PBE+rVV10L gives t-tellurium (P = 4.5 GPa) a cell volume per atom of 30.0 Å^3/atom. As measured, Te (P3121) at ambient pressure has a volume of 33.99 Å³/atom (diffraction). PW91 gives Li3AuO [Pm-3m] a bulk modulus K of 52 GPa.